Simulation summary

Measurements on P3N5 (Imm2) find a volume of 9.25 Å³/atom (diffraction). Measurements on P3N5 (phase not stated) find a formation enthalpy of -71.4 kcal/mol (relative to white phosphorus). Calculations on P$_{3}$N$_{5}$ (P2$_{1}$/c) with a learned potential, on a structure that the potential relaxed and DFT didn't yield an equilibrium volume V$_{0}$ from ML force field relaxation only (no DFT relaxation) of 10.70 Å3/atom, a formation energy from a machine-learning potential on its own relaxed structure without DFT relaxation of -0.301 eV atom⁻¹ and a MLIP energy above competing phases (MLIP-relaxed structure, no DFT relaxation) of 16 meV atom⁻¹. With a learned potential, on a structure that the potential relaxed and DFT didn't, we obtain for FeAl$_{2}$Si (Cmcm) an equilibrium volume V$_{0}$ from ML force field relaxation only (no DFT relaxation) of 13.49 Å3/atom, a formation energy from a machine-learning potential on its own relaxed structure without DFT relaxation of -0.125 eV atom⁻¹ and a MLIP energy above competing phases (MLIP-relaxed structure, no DFT relaxation) of 156 meV atom⁻¹. Calculations on Ta$_{4}$NiH$_{5}$ (Pbcm) with a learned potential, on a structure that the potential relaxed and DFT didn't yield an equilibrium volume V$_{0}$ from ML force field relaxation only (no DFT relaxation) of 9.40 Å3/atom, a formation energy from a machine-learning potential on its own relaxed structure without DFT relaxation of -0.127 eV atom⁻¹ and a MLIP energy above competing phases (MLIP-relaxed structure, no DFT relaxation) of 65 meV atom⁻¹. Calculations on SrPt$_{4}$Al$_{2}$ (P4$_{2}$/mnm) with a learned potential, on a structure that the potential relaxed and DFT didn't yield an equilibrium volume V$_{0}$ from ML force field relaxation only (no DFT relaxation) of 17.19 Å3/atom, a formation energy from a machine-learning potential on its own relaxed structure without DFT relaxation of -0.855 eV atom⁻¹ and a MLIP energy above competing phases (MLIP-relaxed structure, no DFT relaxation) of 109 meV atom⁻¹. With a learned potential, on a structure that the potential relaxed and DFT didn't, we obtain for BaV$_{10}$O$_{26}$ (P4) an equilibrium volume V$_{0}$ from ML force field relaxation only (no DFT relaxation) of 14.40 Å3/atom, a formation energy from a machine-learning potential on its own relaxed structure without DFT relaxation of -2.288 eV atom⁻¹ and a MLIP energy above competing phases (MLIP-relaxed structure, no DFT relaxation) of 145 meV atom⁻¹. With a learned potential, on a structure that the potential relaxed and DFT didn't, we obtain for V$_{2}$NiH$_{6}$ (I4/mmm) an equilibrium volume V$_{0}$ from ML force field relaxation only (no DFT relaxation) of 6.03 Å3/atom, a formation energy from a machine-learning potential on its own relaxed structure without DFT relaxation of -0.068 eV atom⁻¹ and a MLIP energy above competing phases (MLIP-relaxed structure, no DFT relaxation) of 91 meV atom⁻¹. Calculations on Ta$_{4}$Al$_{3}$ (P6/mmm) with a learned potential, on a structure that the potential relaxed and DFT didn't yield an equilibrium volume V$_{0}$ from ML force field relaxation only (no DFT relaxation) of 16.48 Å3/atom, a formation energy from a machine-learning potential on its own relaxed structure without DFT relaxation of -0.229 eV atom⁻¹ and a MLIP energy above competing phases (MLIP-relaxed structure, no DFT relaxation) of 57 meV atom⁻¹. With a learned potential, on a structure that the potential relaxed and DFT didn't, we obtain for Ca$_{4}$Nb$_{4}$O$_{13}$ (F-43m) an equilibrium volume V$_{0}$ from ML force field relaxation only (no DFT relaxation) of 13.39 Å3/atom, a formation energy from a machine-learning potential on its own relaxed structure without DFT relaxation of -3.022 eV atom⁻¹ and a MLIP energy above competing phases (MLIP-relaxed structure, no DFT relaxation) of 155 meV atom⁻¹. With a learned potential, on a structure that the potential relaxed and DFT didn't, we obtain for CuReN$_{2}$ (P6$_{3}$/mmc) an equilibrium volume V$_{0}$ from ML force field relaxation only (no DFT relaxation) of 9.91 Å3/atom, a formation energy from a machine-learning potential on its own relaxed structure without DFT relaxation of 0.280 eV atom⁻¹ and a MLIP energy above competing phases (MLIP-relaxed structure, no DFT relaxation) of 304 meV atom⁻¹. Calculations on CaSnGe$_{2}$Se$_{3}$S (Pmmm) with a learned potential, on a structure that the potential relaxed and DFT didn't yield an equilibrium volume V$_{0}$ from ML force field relaxation only (no DFT relaxation) of 23.39 Å3/atom, a formation energy from a machine-learning potential on its own relaxed structure without DFT relaxation of -0.770 eV atom⁻¹ and a MLIP energy above competing phases (MLIP-relaxed structure, no DFT relaxation) of 102 meV atom⁻¹. With a learned potential, on a structure that the potential relaxed and DFT didn't, we obtain for LiAgFeNbO5 (C2) an equilibrium volume V$_{0}$ from ML force field relaxation only (no DFT relaxation) of 12.08 Å3/atom, a formation energy from a machine-learning potential on its own relaxed structure without DFT relaxation of -1.998 eV atom⁻¹ and a MLIP energy above competing phases (MLIP-relaxed structure, no DFT relaxation) of 72 meV atom⁻¹. With a learned potential, on a structure that the potential relaxed and DFT didn't, we obtain for CaMgBO$_{3}$F (Pnma) an equilibrium volume V$_{0}$ from ML force field relaxation only (no DFT relaxation) of 11.08 Å3/atom, a formation energy from a machine-learning potential on its own relaxed structure without DFT relaxation of -3.310 eV atom⁻¹ and a MLIP energy above competing phases (MLIP-relaxed structure, no DFT relaxation) of 43 meV atom⁻¹. Calculations on MgBeC (P6$_{3}$/mmc) with a learned potential, on a structure that the potential relaxed and DFT didn't yield an equilibrium volume V$_{0}$ from ML force field relaxation only (no DFT relaxation) of 9.42 Å3/atom, a formation energy from a machine-learning potential on its own relaxed structure without DFT relaxation of -0.015 eV atom⁻¹ and a MLIP energy above competing phases (MLIP-relaxed structure, no DFT relaxation) of 160 meV atom⁻¹. With a learned potential, on a structure that the potential relaxed and DFT didn't, we obtain for Y$_{2}$Cu$_{3}$O$_{6}$ (C2/m) an equilibrium volume V$_{0}$ from ML force field relaxation only (no DFT relaxation) of 11.45 Å3/atom, a formation energy from a machine-learning potential on its own relaxed structure without DFT relaxation of -2.173 eV atom⁻¹ and a MLIP energy above competing phases (MLIP-relaxed structure, no DFT relaxation) of 57 meV atom⁻¹. With a learned potential, on a structure that the potential relaxed and DFT didn't, we obtain for CrMoO$_{5}$ (C2/c) an equilibrium volume V$_{0}$ from ML force field relaxation only (no DFT relaxation) of 13.39 Å3/atom, a formation energy from a machine-learning potential on its own relaxed structure without DFT relaxation of -1.877 eV atom⁻¹ and a MLIP energy above competing phases (MLIP-relaxed structure, no DFT relaxation) of 97 meV atom⁻¹. With a learned potential, on a structure that the potential relaxed and DFT didn't, we obtain for Cs2SrTe2O7 (P3m1) an equilibrium volume V$_{0}$ from ML force field relaxation only (no DFT relaxation) of 23.25 Å3/atom, a formation energy from a machine-learning potential on its own relaxed structure without DFT relaxation of -1.807 eV atom⁻¹ and a MLIP energy above competing phases (MLIP-relaxed structure, no DFT relaxation) of 61 meV atom⁻¹. Calculations on Li$_{5}$AsO (Ama2) with a learned potential, on a structure that the potential relaxed and DFT didn't yield an equilibrium volume V$_{0}$ from ML force field relaxation only (no DFT relaxation) of 12.21 Å3/atom, a formation energy from a machine-learning potential on its own relaxed structure without DFT relaxation of -1.329 eV atom⁻¹ and a MLIP energy above competing phases (MLIP-relaxed structure, no DFT relaxation) of 40 meV atom⁻¹. With a learned potential, on a structure that the potential relaxed and DFT didn't, we obtain for B$_{13}$As$_{3}$ (P1) an equilibrium volume V$_{0}$ from ML force field relaxation only (no DFT relaxation) of 9.80 Å3/atom, a formation energy from a machine-learning potential on its own relaxed structure without DFT relaxation of -0.105 eV atom⁻¹ and a MLIP energy above competing phases (MLIP-relaxed structure, no DFT relaxation) of 96 meV atom⁻¹. Calculations on MgHf$_{2}$O$_{5}$ (C2/c) with a learned potential, on a structure that the potential relaxed and DFT didn't yield an equilibrium volume V$_{0}$ from ML force field relaxation only (no DFT relaxation) of 11.41 Å3/atom, a formation energy from a machine-learning potential on its own relaxed structure without DFT relaxation of -3.523 eV atom⁻¹ and a MLIP energy above competing phases (MLIP-relaxed structure, no DFT relaxation) of 188 meV atom⁻¹. Calculations on Sr$_{3}$Sc$_{2}$O$_{6}$ (R-3c) with a learned potential, on a structure that the potential relaxed and DFT didn't yield an equilibrium volume V$_{0}$ from ML force field relaxation only (no DFT relaxation) of 14.09 Å3/atom, a formation energy from a machine-learning potential on its own relaxed structure without DFT relaxation of -3.477 eV atom⁻¹ and a MLIP energy above competing phases (MLIP-relaxed structure, no DFT relaxation) of 37 meV atom⁻¹. Calculations on Pb$_{4}$PdTi$_{3}$O$_{11}$ (P4mm) with a learned potential, on a structure that the potential relaxed and DFT didn't yield an equilibrium volume V$_{0}$ from ML force field relaxation only (no DFT relaxation) of 13.87 Å3/atom, a formation energy from a machine-learning potential on its own relaxed structure without DFT relaxation of -2.072 eV atom⁻¹ and a MLIP energy above competing phases (MLIP-relaxed structure, no DFT relaxation) of 62 meV atom⁻¹. With a learned potential, on a structure that the potential relaxed and DFT didn't, we obtain for Ru2Si (I4/mmm) an equilibrium volume V$_{0}$ from ML force field relaxation only (no DFT relaxation) of 12.77 Å3/atom, a formation energy from a machine-learning potential on its own relaxed structure without DFT relaxation of -0.355 eV atom⁻¹ and a MLIP energy above competing phases (MLIP-relaxed structure, no DFT relaxation) of 82 meV atom⁻¹. Experiment gives BaTiB2O6 (R-3) a volume of 11.92 Å³/atom (diffraction). With a learned potential, on a structure that the potential relaxed and DFT didn't, we obtain for BaTiB2O6 (P-3m1) an equilibrium volume V$_{0}$ from ML force field relaxation only (no DFT relaxation) of 12.55 Å3/atom, a formation energy from a machine-learning potential on its own relaxed structure without DFT relaxation of -2.959 eV atom⁻¹ and a MLIP energy above competing phases (MLIP-relaxed structure, no DFT relaxation) of 172 meV atom⁻¹. With a learned potential, on a structure that the potential relaxed and DFT didn't, we obtain for CaLaIr$_{2}$ (Cmcm) an equilibrium volume V$_{0}$ from ML force field relaxation only (no DFT relaxation) of 23.98 Å3/atom, a formation energy from a machine-learning potential on its own relaxed structure without DFT relaxation of -0.308 eV atom⁻¹ and a MLIP energy above competing phases (MLIP-relaxed structure, no DFT relaxation) of 221 meV atom⁻¹.